| Crystal | Symmetry | Case | Method | Remark | Result | experiment |
|---|---|---|---|---|---|---|
| lutetium cadmium zinc arsenide LuCdZn<sub>2</sub>As<sub>3</sub> | #164 | - | DFT (r2SCAN) | - | formation energy -0.54 eV per atom | - |
| intermetallic MgIrSn | #216 | - | DFT (r2SCAN) | - | magnetic moment 0.00 μB per atom | - |
| double perovskite Sr<sub>2</sub>CdTeO<sub>6</sub> | - | - | hybrid DFT (HSE06) | - | computed band gap 3.53 eV | band gap 3.8 eV (powder, diffuse reflectance) |
| Sr15Co2Sc2Ti6O35 | P1 | - | hybrid DFT (HSE06) | - | computed band gap 1.15 eV | - |
| lead zirconium oxide Pb<sub>3</sub>ZrO<sub>8</sub> | #3 | - | hybrid DFT (HSE06) | - | formation energy -1.43 eV per atom | - |
| terbium indium selenide TbInSe<sub>2</sub> | #166 | - | DFT (r2SCAN) | - | formation energy -1.51 eV per atom | - |
| lithium bismuth selenide LiBiSe<sub>2</sub> | #227 | - | DFT (r2SCAN) | - | computed band gap 1.86 eV | - |
| ordered Ge<sub>0.5</sub>Si<sub>0.5</sub> | #187 | (10-12) face | r²SCAN+rVV10 | may be polar | surface energy 1.44 J/m² | - |
| CuScNb<sub>7</sub>TcO<sub>21</sub> | #1 | (001) face | DFT (r2SCAN) | may be polar | surface energy 1.12 J/m² | - |
| CdPtO3 | Pnma | - | hybrid DFT (HSE06) | - | computed band gap 1.93 eV | - |
| NaScSnO4 | P21/c | - | DFT (r2SCAN) | - | shear modulus 72 GPa; Young's modulus 182 GPa | - |
| cesium thorium zirconium nitride CsTh<sub>2</sub>Zr<sub>3</sub>N<sub>6</sub> | #164 | - | r²SCAN+rVV10 | - | formation energy -1.64 eV per atom | - |